First-principles data

r²SCAN run on baddeleyite titanium dioxide, at 8 GPa finished: calculated minimum vertical band gap = 2.664 eV; vs measured: TiO2 (anatase, I41/amd) at ambient pressure: smallest direct gap 3.5 eV
GFN1-xTB (tight binding) run on ordered In0.5Ga0.5N (Cm, #8), -3% uniaxial strain along [001] finished: V/N = 14.7 Å^3/atom
GGA-PBEsol run on TaB2 (P63/mmc) (remark: doubtful) finished: N(E) within ~0.4 eV of EF = 0.095 states/eV per atom
PET-OMat-S (machine-learned potential) run on InAu3O2 (Pmma, #51), +2.25% uniaxial strain along [001] finished: E_strain = 0.777 meV atom⁻¹, tension-positive uniaxial stress = 0.524 GPa
vdW-DF-cx run on ordered Hf0.5Zr0.5O2 (R-3m, #166) finished: calculated minimum vertical band gap = 3.711 eV
r²SCAN run on Sr2TaHfO6 (P4/mmm, #123), at 5 GPa finished: N(E) within ~0.2 eV of EF = 0.228 states/eV per atom
GGA-PBEsol run on Sn5Ge6Si3 (R3m, #160), -1.5% biaxial strain in the (0001) plane finished: V/N = 25.6 Å^3/atom
GGA-PBEsol run on In2GaAlS6 (P-6m2) finished: V/N = 20.6 Å^3/atom
GGA-PBEsol run on CaPbSn2O6 (P4/mmm) finished: unit-cell parameter a = 4.046 Å, c-axis lattice parameter = 8.095 Å, ρ = 7.276 g cm⁻³, average nearest-neighbour interatomic distance = 2.183 Å, minimum first-shell distance around Ca = 2.811 Å, longest Ca bond length in the first coordination shell = 2.861 Å
PBE+D3(BJ) run on VNbSe4 (P-6m2, #187), -1.6% biaxial strain in the (0001) plane finished: out-of-plane strain ε⊥ for the (0001) orientation = 0.677 %
MACE-MPA-0 (machine-learned potential) run on HgCuTa2O6 (R32, #155) finished: incompressibility = 135 GPa
WC run on CuInSSe (Pmm2, #25), -0.75% uniaxial strain along [100] finished: calculated VBM–CBM gap = 0.00 eV; vs measured: unstrained CuInSSe (alloy, I-42d): band gap 1.2 eV
MACE-MPA-0 (machine-learned potential) run on Li8PbO6 (octalithium plumbate) (R-3, #148), -3% biaxial strain in the (11-20) plane finished: E_strain = 8.854 meV atom⁻¹, mean in-plane stress (negative in compression) = -5.111 GPa
LAK run on Ta2Cr2TiC5 (I4/mmm, #139) (remark: doubtful: it includes the strain energy of another functional's geometry) finished: formation energy from the elements = -0.38 eV atom⁻¹
PET-OMat-S (machine-learned potential) run on BaPI (Cc, #9), +2.4% biaxial strain in the (010) plane finished: E_strain = 5.289 meV atom⁻¹, mean in-plane stress (negative in compression) = 0.946 GPa
GFN1-xTB (tight binding) run on Ga8P3As3Sb2 (Pm) finished: V/N = 24.6 Å^3/atom
LDA run on SbBP2 (P-3m1, #164) (remark: without LO-TO splitting) finished: highest Γ-point phonon frequency = 812 cm⁻¹
r²SCAN+D3(BJ) run on Zr2Sn2S7Se (P3m1), at 0.5 GPa finished: CBM effective mass = 0.63 m0
GGA-PBEsol run on Ti2CN (R-3m), on the lattice of Zr2CN (remark: without LO-TO splitting) finished: highest Γ-point phonon frequency = 513 cm⁻¹
MS2 run on HfZrVN3 (P-3m1), P-3m1 order with 0% unlike pairs finished: N(E) within ~0.4 eV of EF = 0.525 states/eV per atom
LDA run on ScB2N3 (Amm2), on the lattice of AlB2N3 finished: calculated minimum vertical band gap = 1.189 eV
PBE+D3(BJ) run on ordered RuCl0.5Br2.5 (Amm2, #38), -1.5% uniaxial strain along [100], other dimensions held finished: N(E) within ~0.2 eV of EF = 0.706 states/eV per atom, E_strain = 1.482 meV atom⁻¹, tension-positive uniaxial stress = -1.401 GPa
GGA-PBEsol run on ZrCl (P63mc) (remark: doubtful: it includes the strain energy of another functional's geometry) finished: formation energy from the elements = -0.99 eV atom⁻¹; vs measured: ZrCl (R-3m): formation enthalpy -63 kcal/mol (single crystal, 298.15 K)
GGA-PBE run on ordered Ge0.2Si0.8C (I-4, #82), -2% uniaxial strain along [110] finished: CBM effective mass = 0.31 m0
LAK run on ordered TiSi0.5Ge0.5 (Pmmm, #47) finished: formation energy from the elements = -0.38 eV atom⁻¹
RPBE run on ScInO3 (R3c), -0.5% biaxial strain in the (10-10) plane finished: E_strain = 0.439 meV atom⁻¹, mean in-plane stress (negative in compression) = -1.107 GPa
LDA run on ordered InP0.5Sb0.5 (P-4m2, #115), +1.2% shear strain between [100] and [001] (remark: without LO-TO splitting) finished: highest Γ-point phonon frequency = 287 cm⁻¹
GGA-PBEsol run on GaAlP2 (R3m) finished: formation energy from the elements = -0.49 eV atom⁻¹
GGA-PBEsol run on RbAsF6 (rubidium hexafluoroarsenate) (R-3, #148) finished: lowest zone-center optical phonon frequency (negative if imaginary) = 45.72 cm⁻¹, mean high-frequency relative permittivity = 2.029, orientationally averaged refractive index in the long-wavelength limit = 1.424, birefringence n∥ − n⊥ relative to the optic axis = 0.014
AM05 run on Pt (Fm-3m) finished: N(E) within ~0.2 eV of EF = 1.790 states/eV per atom, mean carrier speed at the Fermi energy = 4.293 10⁵ m/s
PET-OMat-S (machine-learned potential) run on spinel zinc indate (remark: without LO-TO splitting) finished: highest Γ-point phonon frequency = 554 cm⁻¹
LDA run on Sc4GeO8 (C2/m, #12), on the lattice of Ga4GeO8 finished: hole effective mass (harmonic mean over directions) = 1.790 m0